Q: What does revTPSS give for As1 Sb1 Se1 Te2 (#44) (remark: doubtful: it includes the strain energy of another functional's geometry)?
A: The E_form is 0.08 eV/atom.

Task: estimate the HSE06 hybrid DFT result for Bi1 Cl6 K2 Rb1 (#225) (at 3 GPa).
Answer: calculated band-gap energy 4.56 eV

Q: What does GGA-PBEsol give for Mg6 S2 Se3 Te1 (#156)?
A: The B_0 is 48 GPa.

Task: estimate the PET-OMAD-S (machine-learned potential) result for C1 K1 P1 Ti2 (#99).
Answer: volume per atom 21.5 A^3/atom

Experimentally, K2 Mn1 S2 (Ibam) has an ordered moment of 2.279 μB (orthorhombic K2 Mn1 S2 type, single crystal, for Mn, 4 K, single-crystal neutron diffraction).
Task: estimate the DFT-LDA result for K2 Mn1 S2 (#72).
Answer: harmonic average of the effective mass of holes over crystal directions 0.850 mₑ and largest on-site spin moment 4.539 μ_B

Task: estimate the PBE0@PBE result for ordered WSe₁.₇₅Te₀.₂₅ (#156).
Answer: calculated band-gap energy 1.74 eV

Q: What does GGA-PBEsol give for Mg1 Pb1 (#166) (on the lattice of InPb)?
A: The elastic constant C33 is 30.24 GPa, the elastic constant C44 is 4.03 GPa, the ν_VRH is 0.356, the polycrystalline longitudinal sound velocity is 2.325 km/s, the aggregate shear-wave velocity V_S is 1.099 km/s and the θ_D^el is 120.4 K.

In the lab, Co (Fm-3m) shows a Debye temperature of 410 K (cubic).
Q: What does DFT-LDA give for Co (Fm-3m) (remark: doubtful)?
A: The θ_D^el is 679.1 K.

Q: What does r2SCAN meta-GGA give for Li2 O7 V2 Zn1 (#113)?
A: The magnetization M is 0.00 μ_B/atom.

Q: What does GGA-PBEsol give for Si2 Ti1 W1 (#26) (+1% uniaxial strain along [001])?
A: The lattice parameter a is 3.901 Å, the unit-cell edge length b is 4.811 Å, the c-axis length is 6.052 Å, the ρ_calc is 8.417 g/cm³, the mean distance to the closest neighbouring atom is 2.478 Å and the d_min(W–first shell) is 2.504 Å.

In experiments on BeO (P42/mnm), the volume is 6.97 Å³/atom (diffraction).
Task: estimate the PET-OMat-S (machine-learned potential) result for β-beryllia.
Answer: volume per atom 7.3 A^3/atom

Q: What does SevenNet-0 (machine-learned potential) give for ordered CdSe₀.₅S₀.₅ (#186)?
A: The volume per atom is 28.1 A^3/atom.

Q: What does r²SCAN+D3(BJ)-ATM give for ZrPtS4 (P2/m) (+1.6% biaxial strain in the (100) plane)?
A: The volume per atom is 21.3 A^3/atom.

Q: What does PBE+D3(BJ) give for Br2 Lu1 O2 Sc1 (#99) (-3.6% biaxial strain in the (001) plane)?
A: The volume per atom is 17.8 A^3/atom.

Task: estimate the PET-OMat-S (machine-learned potential) result for PbSi3C4 (P3m1).
Answer: Hill-averaged shear modulus G_H 122.7 GPa, E_Hill 294.5 GPa, elastic constant C11 338.3 GPa, elastic constant C12 77.76 GPa, elastic constant C13 59.24 GPa and elastic constant C33 404.8 GPa

Q: What does LAK give for Ge2 Nb1 Ti1 (#65) (+3.6% shear strain between [010] and [001])?
A: The density of electronic states g(E) within roughly 0.2 eV on either side of the Fermi level is 0.421 states/eV per atom.

Q: What does PET-MAD-S 1.6 (machine-learned potential) give for Mg3Al2N4 (C2/c) (+1.5% uniaxial strain along [001])?
A: The strain energy per atom is 1.068 meV per atom and the uniaxial normal stress (compression negative) is 2.141 GPa.

Task: estimate the GGA-PBEsol result for In1 Se1 Te1 Tl1 (#46) (-2% biaxial strain in the (010) plane).
Answer: lattice parameter a 6.797 Å, unit-cell edge length b 8.367 Å, c-axis length 8.040 Å, ρ_calc 7.638 g/cm³, mean distance to the closest neighbouring atom 2.860 Å and d_min(Tl–first shell) 3.398 Å

Q: What does r2SCAN meta-GGA give for Ge1 Pt6 Si2 (#174) (+3% biaxial strain in the (0001) plane)?
A: The density of electronic states g(E) within roughly 0.2 eV on either side of the Fermi level is 0.185 states/eV per atom, the strain energy per atom is 15.63 meV per atom and the average in-plane stress (tensile positive) is 5.290 GPa.

Q: What does HSE06@PBE give for an ultrathin sheet of ordered MoS₁.₅Se₀.₅ (remark: doubtful)?
A: The ionization energy is 6.10 eV.

Q: What does PET-MAD-S 1.6 (machine-learned potential) give for Ba1 Cu1 O3 Pb1 (#44) (at 2.5 GPa)?
A: The volume per atom is 15.7 A^3/atom.

Q: What does SevenNet-0 (machine-learned potential) give for Cu2 F1 P1 (#115)?
A: The B_0 is 95 GPa.

When ZrO2 (P42/nmc) is measured, the band gap is 5.8 eV (tetragonal).
Q: What does GGA-PBE give for ZrO2 (P42/nmc)?
A: The calculated band-gap energy is 4.06 eV.

Q: What does MACE-MPA-0 (machine-learned potential) give for Ca1 O6 Sn1 Ti2 (#123)?
A: The volume per atom is 12.0 A^3/atom.

Q: What does GGA-PBEsol give for YCu (Pm-3m)?
A: The density of electronic states g(E) within roughly 0.2 eV on either side of the Fermi level is 0.583 states/eV per atom, the mean carrier speed at the Fermi energy is 5.838 10⁵ m/s, the ħω_p (directional average) is 5.230 eV and the direction-averaged ρλ is 11.11 10⁻¹⁶ Ω m².

Task: estimate the WC result for ordered MgMnSe₀.₅Te₁.₅ (#156) (remark: not the ground state).
Answer: magnetization M 1.24 μ_B/atom

Task: estimate the revPBE result for ordered Ba₀.₅Ca₀.₅TiO₃ (#38).
Answer: calculated band-gap energy 2.02 eV

As measured, InPS4 (I-4) has a band gap of 3.44 eV.
Task: estimate the HSE06@PBE result for InPS4 (I-4).
Answer: calculated band-gap energy 3.42 eV

Task: estimate the DFT-LDA result for C5 Pb1 Si5 Sn1 (#156) (+1.6% biaxial strain in the (0001) plane).
Answer: density of electronic states g(E) within roughly 0.4 eV on either side of the Fermi level 0.142 states/eV per atom

In experiments on Fe (Im-3m), the volume is 11.84 Å³/atom (diffraction).
Q: What does r2SCAN meta-GGA give for bcc elemental iron?
A: The volume per atom is 11.7 A^3/atom.

Q: What does WC give for infinite-layer CaCuO₂?
A: The elastic constant C13 is 33.78 GPa, the elastic constant C33 is 194.3 GPa, the elastic constant C44 is 43.02 GPa, the ν_VRH is 0.266, the polycrystalline longitudinal sound velocity is 6.982 km/s and the aggregate shear-wave velocity V_S is 3.942 km/s.

Task: estimate the GGA-PBEsol result for MnNi3F8 (P2/m) (remark: doubtful).
Answer: harmonic average of the effective mass of holes over crystal directions 3.998 mₑ